Benchmark for Er2Mo3O10(SeO3)2·H2O (P21/m)

Volume: experiment: 12.89 Å³/atom (293 K, diffraction) | calculated: r2SCAN 12.87 Å³/atom